Hf2Ni2Sn (P42/mnm): theory against experiment

Lattice constant a. Experiment gives 7.031 Å (single crystal, X-ray diffraction). Calculations give 7.07 Å with GGA-PBE and 7.016 Å with r²SCAN.

Lattice constant c. In the lab it is 6.761 Å (X-ray diffraction). Calculations give 6.748 Å with GGA-PBE and 6.748 Å with r²SCAN.